How well do first-principles methods describe C46H54Si2 (P-1)?

Volume
- calculated, rVV10: 9.158 Å³/atom
- calculated, PET-MAD-S 1.6+D3(BJ) (machine-learned potential): 9.31 Å³/atom
- measured: 9.48 Å³/atom (123 K, diffraction)